Calculated properties

1. alpha-BiBO (C2): HSE06+D3 electronic permittivity 3.24; vs experiment: electronic permittivity 3.3 (monoclinic, single crystal, along c, 300 K, polarized IR reflectivity)
2. aluminium antimonide: PBE+D3 electronic permittivity 11.6; vs experiment: electronic permittivity 10.24 (cubic)
3. samarium orthoaluminate perovskite: HSEsol electronic permittivity 3.96
4. rock salt rubidium bromide (Fm-3m): PBE+D3 electronic permittivity 2.53; vs experiment: electronic permittivity 2.4 (rock salt)
5. barium strontium titanium oxide (Ba3Sr2Ti5O15) (C2/m): DFT-LDA electronic permittivity 6.56
6. santarosaite (copper(II) metaborate): HSE06 hybrid DFT electronic permittivity 3.14
7. Ba3ZnSb2O9 (P63/mmc): revPBE+D3 electronic permittivity 4.33
8. indium(III) nitride: HSEsol electronic permittivity 7.11; vs experiment: electronic permittivity 8.4 (direction not distinguished)